Computed values

CsCl-type RhIn (Pm-3m), -1% biaxial strain in the (001) plane / HSE06 hybrid DFT (remark: without LO-TO splitting) / highest-frequency Γ mode without LO–TO splitting 177 1/cm
yttrium disilicide (I4/mmm, No. 139) / DFT (PBEsol) (remark: without LO-TO splitting) / highest-frequency Γ mode without LO–TO splitting 489 1/cm
Li3YSc2S3Te3 (P31m, No. 157), -0.8% biaxial strain parallel to (10-10) / PET-OMAD-S (machine-learned potential) (remark: without LO-TO splitting) / highest-frequency Γ mode without LO–TO splitting 398 1/cm
Ti3CoIr2Al6 (Cmmm), at 20 GPa / r2SCAN meta-GGA (remark: without LO-TO splitting) / highest-frequency Γ mode without LO–TO splitting 435 1/cm
ordered Sr2Si0.5Ge0.5O4 (F222, No. 22), shear strain of +1.5% between the [100] and [001] directions / B3LYP (remark: without LO-TO splitting) / highest-frequency Γ mode without LO–TO splitting 869 1/cm
ordered AlP0.4As0.2Sb0.4 (R3m, No. 160), -1% biaxial strain parallel to (0001) / PET-OMat-S (machine-learned potential) (remark: without LO-TO splitting) / highest-frequency Γ mode without LO–TO splitting 428 1/cm
ZrPt3Si2 (P6/mmm, No. 191), lattice fixed to that of ZrCo3Si2 / DFT (PBEsol) (remark: without LO-TO splitting) / highest-frequency Γ mode without LO–TO splitting 674 1/cm
magnesite (magnesium carbonate) (R-3c, No. 167), -1.5% biaxial strain parallel to (0001) / DFT (PBEsol) (remark: without LO-TO splitting) / highest-frequency Γ mode without LO–TO splitting 1462 1/cm [experiment: unstrained MgCO3 (R-3c): highest zone-centre phonon = 1446 cm⁻¹ (single crystal, Raman)]